DFT results

Formula; Symmetry; System; Method; Result
monoclinic O14Sc7Y3; Cm, monoclinic; -; DFT-PBEsol; net spin moment 0.00 μB per atom
cubic C4CoLiO4; P-43m, cubic; -; DD-r2SCANH; energy by which the lowest direct gap exceeds the band gap with the DD-r2SCANH functional 0.01 eV
orthorhombic AgAs2LiSr4Te2; Pmmn, orthorhombic; -; DFT (r2SCAN); electronic contribution to the dielectric constant from r2SCAN 7.33
rhombohedral F48Mg8PbSi7; R-3, rhombohedral; -; DFT (r2SCAN); cell volume per atom 11.5 A^3/atom
tetragonal Cs4N8Ta3V; P-4, tetragonal; -; the study of doping limits (r2SCAN, against HSE06's band edges); upper limit of the Fermi level under n-type doping, measured down from the CBM -0.31 eV
monoclinic Cd2F4Pb3S3; C2, monoclinic; -; DFT (r2SCAN); cell volume per atom 21.3 A^3/atom
monoclinic O8Ti3Zn2; Pc, monoclinic; -; DFT (r2SCAN); formation enthalpy -2.77 eV per atom
monoclinic PdRuTe4(1 0 1) surface; P2_1/c, monoclinic; -; r2SCAN+rVV10; specific surface energy 0.80 J m-2
hexagonal AcO4V; P6_222, hexagonal; spin polarisation off; DFT (r2SCAN); "mass per unit volume 4.94 g cm⁻³; cohesive energy of the solid 6.50 eV per atom"
Fe6GaSb3; R3m; -; DFT (r2SCAN); bulk modulus B0 94 GPa
monoclinic AlLiN2Sr; P2_1/c, monoclinic; -; PBEsol ΔSCF, scaled to measurement; estimated energy of the first Ce³⁺ 4f–5d absorption band 2.07 eV
tetragonal CrNNb; P4/nmm, tetragonal; -; DFT-PBEsol; bulk modulus B0 307 GPa